Cd2Zn3SSe4 (R3m) / MACE-MPA-0 (machine-learned potential) / volume: 25.5 Å³/atom
Pt4SiGe3 (Pm), +2% biaxial strain in the (100) plane / r2SCAN / volume: 16.4 Å³/atom
MgCdSe2 (Amm2) / vdW-DF-cx / volume: 28.2 Å³/atom
magnesium phosphide (Mg3P2) (C2/m) / HSE06 / volume: 19.9 Å³/atom; vs experiment: Mg3P2 (Pn-3m): volume = 20.75 Å³/atom (diffraction)
Tl2Pd3Se4 (Fmmm) / PBEsol / volume: 23.0 Å³/atom
Pb3Be3S2Se4 (Cm) / r2SCAN / volume: 25.2 Å³/atom
HfTe2 (P63/mmc) / rVV10 / volume: 31.8 Å³/atom
Ba2MgHgAs4 (I-4m2) / PET-MAD-S 1.6 (machine-learned potential) / volume: 27.0 Å³/atom
BaCaScTiO6 (F-43m) / r2SCAN / volume: 13.0 Å³/atom
beta-bismuth oxide, +1% isotropic strain within the (001) plane / PET-OMAD-S (machine-learned potential) / volume: 17.0 Å³/atom; vs experiment: unstrained Bi2O3 (P-421c): volume = 16.88 Å³/atom (diffraction)
Pt2GeSn (Pmmn) / PET-OMat-S (machine-learned potential) / volume: 19.2 Å³/atom
Sr2Al3GaSe8 (Pm) / MACE-MPA-0 (machine-learned potential) / volume: 27.6 Å³/atom
VPO5 (P42/mbc), +1% uniaxial strain along [001] / PET-MAD-S 1.6 (machine-learned potential) / volume: 13.0 Å³/atom; vs experiment: unstrained VPO5 (Pnma): volume = 11.87 Å³/atom (diffraction)
PbHgSe2 (P4/mmm) / PBEsol / volume: 25.5 Å³/atom
HfNb2MoC4 (C2/m) / PET-MAD-S 1.6 (machine-learned potential) / volume: 11.2 Å³/atom
KAuS2O8 (P-1) / PBEsol / volume: 14.4 Å³/atom; vs experiment: KAuS2O8 (C2/c): volume = 13.87 Å³/atom (diffraction)
CrFe2Rh (I4/mmm) / MACE-MPA-0 (machine-learned potential) / volume: 12.4 Å³/atom
Ta4MoSSe9 (R3m) / r²SCAN+rVV10 / volume: 21.6 Å³/atom
Cu2HgSiS3Se (Cm) / TM / volume: 19.7 Å³/atom
D019 Fe3Ge (P63/mmc) / PBEsol / volume: 11.6 Å³/atom; vs experiment: volume = 12.21 Å³/atom (diffraction)
strontium bromide (SrBr2) (R-3m) / rev-vdW-DF2 / volume: 36.3 Å³/atom; vs experiment: SrBr2 (P4/n): volume = 32.08 Å³/atom (diffraction)
V6WPd (Cmmm) / r2SCAN / volume: 13.7 Å³/atom
body-centered cubic germanium (Im-3m) / SCAN+rVV10 / volume: 18.3 Å³/atom; vs experiment: Ge (Fd-3m): volume = 22.64 Å³/atom (298 K, diffraction)
AlGa4NP4 (R3m) / LDA / volume: 17.9 Å³/atom
MgMn2O8 (P-3m1) / PET-OMat-S+D3(BJ) (machine-learned potential) / volume: 14.1 Å³/atom
antifluorite rubidium oxide (Fm-3m), at a pressure of 1.5 GPa / HSE06 / volume: 24.6 Å³/atom; vs experiment: Rb2O (Fm-3m) at ambient pressure: volume = 25.52 Å³/atom (diffraction)
SrCuCd2F8 (Cmmm) / r2SCAN / volume: 15.4 Å³/atom
PdAu6 (R-3m) / r2SCAN / volume: 17.3 Å³/atom
Ag2GeS3 (Cmc2_1) / PBEsol / volume: 21.6 Å³/atom; vs experiment: volume = 22.06 Å³/atom (diffraction)
Eu2MgZnAl6 (C222), +3% biaxial strain in the (100) plane / HSE06 / volume: 23.0 Å³/atom
hcp tin (P6_3/mmc) / LDA / volume: 25.5 Å³/atom; vs experiment: Sn (I41/amd): volume = 27.05 Å³/atom (diffraction)
B4PBiSb2 (Pmm2) / PET-MAD-S 1.6 (machine-learned potential) / volume: 16.8 Å³/atom